CaBi2O4 in Imma / HSE06@PBE / computed max. energy gap near E_F: 2.498 eV / computed gap between the highest occupied and lowest unoccupied levels: 2.498 eV
SiC in Imm2, under +2.25% of biaxial strain in the (110) plane / GFN1-xTB (tight binding) / computed max. energy gap near E_F: 1.918 eV / computed gap between the highest occupied and lowest unoccupied levels: 1.918 eV [experiment: unstrained SiC (phase not stated): band gap 3.0 eV (300 K, hexagonal polytype, c = 15.117 A)]
S7TeW4 in P3m1 / PBE0@PBE / computed max. energy gap near E_F: 1.484 eV / computed gap between the highest occupied and lowest unoccupied levels: 1.484 eV
epsilon-gallium selenide, with -0.75% equibiaxial strain applied parallel to (0001) / r2SCAN+D3(BJ) / computed max. energy gap near E_F: 1.462 eV / computed gap between the highest occupied and lowest unoccupied levels: 1.462 eV [experiment: unstrained GaSe (hexagonal layered, P-6m2): band gap 2.01 eV (300 K, photoluminescence)]
HfTiSi2O8 in I-4m2, neutral Si vacancy (site 1 of 2), 36-atom cell / DFT (PBE) (remark: doubtful) / computed max. energy gap near E_F: 1.443 eV
Ge5N8Si in Pm, neutral germanium vacancy (site 1 of 5), periodic cell with 28 atoms / PBEsol+D3 (remark: doubtful: the moment doesn't fit the electron count, so bands are partly filled on this k-mesh) / computed max. energy gap near E_F: 1.472 eV / computed gap between the highest occupied and lowest unoccupied levels: 0.000 eV
BrCl5Cs6 in Cmmm, selenium replacing chlorine (site 2 of 3), 20% Se-doped / HSE06 hybrid DFT (remark: doubtful: the k-mesh, or the interpolation on it, may be too coarse) / computed max. energy gap near E_F: 3.963 eV / computed gap between the highest occupied and lowest unoccupied levels: 0.000 eV / total magnetization of the cell: 0.333 μB / maximum local spin moment: 0.182 μB
Ge3N8SiSn2 in Cm / HSE06 hybrid DFT / computed max. energy gap near E_F: 2.436 eV / computed gap between the highest occupied and lowest unoccupied levels: 2.436 eV
Al2AsP in P-4m2, nitrogen replacing phosphorus, 1 of 8 replaced / DFT (PBEsol) / computed max. energy gap near E_F: 0.939 eV / computed gap between the highest occupied and lowest unoccupied levels: 0.939 eV
CaCl2-type germanium dioxide in Pnnm, nitrogen replacing oxygen, (100)-oriented, in-plane biaxial strain of -1%, 1 of 16 sites doped / SCAN (remark: doubtful) / computed max. energy gap near E_F: 1.635 eV [experiment: undoped GeO2 (rutile, P42/mnm): band gap 4.68 eV (10 K, optical absorption)]
BaPbZr2O6 in Amm2, neutral Ba interstitial, 30-atom cell / DFT-LDA / computed max. energy gap near E_F: 1.671 eV / computed gap between the highest occupied and lowest unoccupied levels: 0.224 eV
BiInSe3, neutral indium on the bismuth site in a sheet, periodic cell with 35 atoms / HSE06@PBE / computed max. energy gap near E_F: 1.779 eV / computed gap between the highest occupied and lowest unoccupied levels: 1.779 eV
Al2As2In3P3 in Cm, neutral phosphorus on the indium site (site 2 of 3), periodic cell with 30 atoms / mBJ (remark: doubtful) / computed max. energy gap near E_F: 0.799 eV
hexagonal La2O3 in P-3m1, P substituting for O (4-fold site), 1 in 18 / HSE06 hybrid DFT / computed max. energy gap near E_F: 2.832 eV / computed gap between the highest occupied and lowest unoccupied levels: 0.000 eV / total magnetization of the cell: 1 μB / maximum local spin moment: 0.505 μB [experiment: undoped La2O3 (P-3m1): band gap 5.4 eV]
BiSb3Se2Te4 in Cm / PBE0@PBE / computed max. energy gap near E_F: 0.443 eV / computed gap between the highest occupied and lowest unoccupied levels: 0.443 eV
InO7ScSi2 in C2, antimony replacing silicon, 1 of 6 replaced / HSE06 hybrid DFT / computed max. energy gap near E_F: 2.599 eV / computed gap between the highest occupied and lowest unoccupied levels: 1.293 eV / total magnetization of the cell: 1 μB / maximum local spin moment: 0.232 μB
Ge2STe in R3m, neutral Ge-on-Te antisite, 28-atom cell / HSE06 hybrid DFT / computed max. energy gap near E_F: 0.791 eV / computed gap between the highest occupied and lowest unoccupied levels: 0.000 eV
Si2N2O (disilicon dinitride oxide) in Cmc2_1 / HSE06 hybrid DFT / computed max. energy gap near E_F: 6.449 eV / computed gap between the highest occupied and lowest unoccupied levels: 6.449 eV
GeHfN8Si4 in I-4 / PBE0 / computed max. energy gap near E_F: 4.610 eV / computed gap between the highest occupied and lowest unoccupied levels: 4.610 eV
K2NbO6Ta in Fm-3m, neutral potassium vacancy, periodic cell with 40 atoms / DFT (PBEsol) / computed max. energy gap near E_F: 1.941 eV / computed gap between the highest occupied and lowest unoccupied levels: 0.000 eV [experiment: undoped KTa0.5Nb0.5O3 (alloy): band gap 3.6 eV]
Ge4SSe3 in Pm / rVV10 / computed max. energy gap near E_F: 0.986 eV / computed gap between the highest occupied and lowest unoccupied levels: 0.986 eV [experiment: GeS0.25Se0.75 (alloy, Pnma): band gap 1.27 eV (nanostructure, diffuse reflectance)]
Ga5AlPAs5 in Pm / r2SCAN meta-GGA / computed max. energy gap near E_F: 1.072 eV / computed gap between the highest occupied and lowest unoccupied levels: 1.072 eV
AsCa3Cl3 in Pm-3m / HSE06@PBE / computed max. energy gap near E_F: 2.909 eV / computed gap between the highest occupied and lowest unoccupied levels: 2.909 eV
zhangpeishanite (BaClF), neutral fluorine vacancy, periodic cell with 24 atoms / r2SCAN meta-GGA / computed max. energy gap near E_F: 4.505 eV / computed gap between the highest occupied and lowest unoccupied levels: 0.909 eV
Hf3ZrO8 in Pmm2 / DFT-LDA / computed max. energy gap near E_F: 4.292 eV / computed gap between the highest occupied and lowest unoccupied levels: 4.292 eV
AlAs2Ga in P3m1, neutral aluminum vacancy (site 1 of 4), periodic cell with 48 atoms / DFT (PBEsol) (remark: doubtful) / computed max. energy gap near E_F: 0.354 eV
Cd2SSe in R3m / WC / computed max. energy gap near E_F: 0.581 eV / computed gap between the highest occupied and lowest unoccupied levels: 0.581 eV
MoSe4W in Pmma / GFN1-xTB (tight binding) (remark: doubtful: it relaxed to a cell whose proportions differ from the given one's by over 8%) / computed max. energy gap near E_F: 1.197 eV / computed gap between the highest occupied and lowest unoccupied levels: 1.197 eV [experiment: Mo0.5W0.5Se2 (monolayer, P63/mmc): optical gap 1.65 eV (monolayer, 12 K, photoluminescence)]
AlO4ScZn in R3m, gallium replacing zinc, 1 of 4 replaced / DFT (PBEsol) / computed max. energy gap near E_F: 3.074 eV / computed gap between the highest occupied and lowest unoccupied levels: 0.000 eV
HfSiC2 in P3m1, N substituting for C (next to 1 Hf and 3 Si), 1 in 18 / r2SCAN meta-GGA / computed max. energy gap near E_F: 1.280 eV / computed gap between the highest occupied and lowest unoccupied levels: 0.000 eV
wurtzite aluminum arsenide in P6_3mc / HSE06 hybrid DFT / computed max. energy gap near E_F: 2.435 eV / computed gap between the highest occupied and lowest unoccupied levels: 2.435 eV [experiment: AlAs (F-43m): band gap 2.15 eV (300 K)]
Cs2AgSbBr6 double perovskite in Fm-3m, Se substituting for Br, 1 in 18 / DFT-LDA / computed max. energy gap near E_F: 0.440 eV / computed gap between the highest occupied and lowest unoccupied levels: 0.000 eV [experiment: undoped Cs2AgSbBr6 (double perovskite, Fm-3m): band gap 1.64 eV (indirect)]